columbite-type MgO<sub>6</sub>V<sub>2</sub> / r²SCAN / volume per atom 10.1 Å³/atom [measured: MgO6V2 (C2/m): volume = 11.28 Å³/atom (diffraction)]
Y<sub>2.5</sub>Zr<sub>2.5</sub>Ge<sub>3</sub> [P6<sub>3</sub>/mcm, hexagonal], substitutionally disordered alloy / r²SCAN / volume per atom 22.3 Å³/atom
CrCuO<sub>2</sub> [P6<sub>3</sub>/mmc, hexagonal] / r2SCAN+U / volume per atom 10.9 Å³/atom [measured: volume = 10.92 Å³/atom (diffraction)]
Br<sub>6</sub>Ce<sub>2</sub>Li [C2/m, monoclinic] / r2SCAN+rVV10 / volume per atom 30.8 Å³/atom
H<sub>2</sub>O<sub>12</sub>Si<sub>4</sub>Zn<sub>3</sub> [P-1, triclinic] / r2SCAN+rVV10 / volume per atom 10.7 Å³/atom
V0.733Mn0.267B [Cmcm], random alloy / r²SCAN / volume per atom 8.8 Å³/atom
Ti5Si3 [P63/mcm] / r²SCAN / volume per atom 15.3 Å³/atom [measured: volume = 15.57 Å³/atom (diffraction)]
Hf0.481Ti0.519Se2 [P-3m1], random alloy / r2SCAN+rVV10 / volume per atom 23.6 Å³/atom
La<sub>2</sub>MgRh<sub>0.75</sub>Ti<sub>0.25</sub>O<sub>6</sub> [P2<sub>1</sub>/c, monoclinic], substitutionally disordered alloy / r²SCAN / volume per atom 12.3 Å³/atom
Ca<sub>3</sub>GeO<sub>0.5</sub>N<sub>0.5</sub> [Pm-3m, cubic], substitutionally disordered alloy / r²SCAN / volume per atom 21.4 Å³/atom
Mg<sub>0.75</sub>Ni<sub>0.25</sub>S [Fm-3m, cubic], substitutionally disordered alloy / r²SCAN / volume per atom 16.8 Å³/atom
SrGa3.6Al0.4O7 [C2/c], random alloy / r²SCAN / volume per atom 14.1 Å³/atom